| Compound | Space group | System | expt. | Functional | Result |
|---|---|---|---|---|---|
| BaPtSb | P63/mmc | - | - | r²SCAN+rVV10 | crystallographic density D_x 8.56 g/cm3; cohesive energy 4.78 eV/atom; DOS at the Fermi level 0.896 per eV per atom |
| TlInCl₂ | Fm-3m, No. 225 | - | - | r²SCAN+rVV10 | V/N 27.1 Å³ per atom |
| LiMg₂Ga₂ | P4/m, No. 83 | - | - | r2SCAN | calculated band gap E_g 0.00 eV |
| LiBeSb | P63mc | - | - | r2SCAN | crystallographic density D_x 4.49 g/cm3; decomposition energy (negative if stable) 14 meV atom⁻¹; cohesive energy 2.96 eV/atom |
| LiMgCuBe₃ | R3m, No. 160 | - | - | r2SCAN | r2SCAN square-wire resistivity ρ (w = 8 nm, T = 300 K) 20.2 μΩ cm |
| SrHfN₂ | P4/nmm, No. 129 | start: r²SCAN | - | G0W0@r²SCAN | min. E_g^dir (G0W0, r2SCAN start) 2.86 eV; E_g,dir − E_g (G0W0 on r2SCAN) 0.00 eV |
| NaZnWN₃ | Cmme, No. 67 | - | - | r2SCAN | magnetic moment per atom 0.00 Bohr magnetons per atom |
| LiCuH₃ | Pm-3m, No. 221 | - | - | r2SCAN | crystallographic density D_x 3.28 g/cm3; decomposition energy (negative if stable) 91 meV atom⁻¹; cohesive energy 2.59 eV/atom; DOS at the Fermi level 0.10 per eV per atom |
| Sr₂ThS₃ | C2/m, No. 12 | - | - | r2SCAN | crystallographic density D_x 5.44 g/cm3; decomposition energy (negative if stable) 120 meV atom⁻¹; cohesive energy 5.27 eV/atom; DOS at the Fermi level 0.50 per eV per atom |
| BaBr2 | Pca21 | - | - | r2SCAN | magnetic moment per atom 0.00 Bohr magnetons per atom |
| AgI₃ | C2, No. 5 | - | - | r²SCAN+rVV10 | calculated Kane energy at the minimum direct band gap 0.47 eV |
| TlPbOF | Pmn2₁, No. 31 | - | - | r²SCAN+rVV10 | V/N 21.2 Å³ per atom |
| ilmenite-type MgGeO₃ | - | - | volume 9.67 Å³/atom (diffraction) | HSE06 | V/N 9.7 Å³ per atom |
| Ag2ZnGeS4 | I-42m | - | - | r2SCAN | V/N 21.4 Å³ per atom |
| Cu(AsF₆)F | Imma, No. 74 | - | - | r2SCAN | highest magnetic moment on any atom 0.75 μ_B; μ_0M 0.00 T; energy advantage of parallel spin alignment over the best alternative arrangement -27 meV per magnetic atom |
| Cs₂Li₃MgAs₂ | P3m1, No. 156 | - | - | r2SCAN | V/N 31.6 Å³ per atom |